Simulation summary

r2SCAN meta-GGA gives CdZnGa4O8 [F-43m] (+3% uniaxial strain along [001]) a volume of 11.1 Å3/atom.
PET-OMAD-S (machine-learned potential) predicts that MoGe2 [Pnma] (+1.2% uniaxial strain along [100]) has a volume of 15.5 Å3/atom. Measurements on unstrained MoGe2 (Pnma) find a volume of 15.65 Å³/atom (diffraction).